Simulation summary

We ran DFT-PBE on trigonal LiCsI2 (P-3m1) and found that its ΔHf is -1.4 eV/atom.
We ran PET-OMat-S (machine-learned potential) on hexagonal Ni2Pt2GeSi (P-6m2) and found that its ΔHf is -0.4 eV/atom.
When NaTlIn2C2 (P-6m2) is calculated with DFT-PBEsol, the ΔHf is 0.9 eV/atom.
When MgO2 (I41/amd) is calculated with DFT-PBE, the ΔHf is -0.8 eV/atom. As measured, MgO2 (Pa-3) has a formation enthalpy of -622 kJ/mol (298 K).
When rhombohedral SnPbSSe (R3m) is calculated with DFT-PBE, the ΔHf is -0.5 eV/atom.
We ran rSCAN on ZrTiSi2O8 (P1) (remark: doubtful: it includes the strain energy of another functional's geometry) and found that its ΔHf is -3.2 eV/atom.
We ran DFT-PBEsol on cubic BiAuLi2 (F-43m) and found that its ΔHf is -0.5 eV/atom.
We ran DFT (r2SCAN) on Co9Pd5 (P3m1) (remark: doubtful: it includes the strain energy of another functional's geometry) and found that its ΔHf is 0.1 eV/atom.
We ran DFT-PBE on In3GaP4 (I422) (remark: doubtful: it includes the strain energy of another functional's geometry) and found that its ΔHf is 0.3 eV/atom.
We ran vdW-DF on orthorhombic Ni2PtFe (Pmm2) and found that its ΔHf is -0.2 eV/atom.
We ran DFT-PBE on orthorhombic Ni4GeSi3 (Cmc2_1) and found that its ΔHf is -0.4 eV/atom.
When BiNbSe4 (Cmmm) is calculated with PW91 (remark: doubtful: it includes the strain energy of another functional's geometry), the ΔHf is -0.3 eV/atom.
We ran MACE-MPA-0 (machine-learned potential) on monoclinic HfSiO4 (P2_1) and found that its ΔHf is -3.2 eV/atom. When HfSiO4 (I41/amd) is measured, the formation enthalpy is -2050 kJ/mol (powder, 298 K, drop solution calorimetry).
We ran r²SCAN+rVV10 on trigonal AlZrHfN3 (P3m1) (remark: doubtful: it includes the strain energy of another functional's geometry) and found that its ΔHf is -1.8 eV/atom.
We ran DFT (r2SCAN) on monoclinic HgSnSeTe (Pm) (remark: doubtful: it includes the strain energy of another functional's geometry) and found that its ΔHf is -0.2 eV/atom.
We ran DFT-PBE on tetragonal Ga2PSb (P-4m2) and found that its ΔHf is -0.2 eV/atom.
We ran PET-OMat-S (machine-learned potential) on hexagonal Ta5Si3 (P63/mcm) and found that its ΔHf is -0.5 eV/atom. Experiment gives Ta5Si3 (I4/mcm) a formation enthalpy of -334.9 kJ/mol.
When cubic NbKO3 (Pm-3m) is calculated with WC (remark: doubtful: it includes the strain energy of another functional's geometry), the ΔHf is -2.6 eV/atom. Experimentally, NbKO3 (orthorhombic perovskite, Amm2) has a formation enthalpy of -1336 kJ/mol (powder, 298 K, oxide melt solution calorimetry with thermochemical cycle).
We ran DFT-PBE on tetragonal Fe4CaP2 (P4_2/mnm) and found that its ΔHf is -0.5 eV/atom.
We ran PET-OMat-S (machine-learned potential) on monoclinic PtCoGeSi (Pm) and found that its ΔHf is -0.4 eV/atom.
When CsRb2FeF5 (P4/mbm) is calculated with PBE+U, the ΔHf is -2.8 eV/atom.
When InBNP (P3m1) is calculated with rev-vdW-DF2, the ΔHf is 0.2 eV/atom.
We ran PET-MAD-S 1.6+D3(BJ) (machine-learned potential) on spinel Si3N4 and found that its ΔHf is -1.2 eV/atom. In experiments on Si3N4 (Fd-3m), the formation enthalpy is -776 kJ/mol (powder, oxide melt drop solution calorimetry).
We ran WC on trigonal ZnMgO2 (P3m1) (P3m1 chemical order, 17% hetero-pairs) (remark: doubtful: it includes the strain energy of another functional's geometry) and found that its ΔHf is -2.0 eV/atom.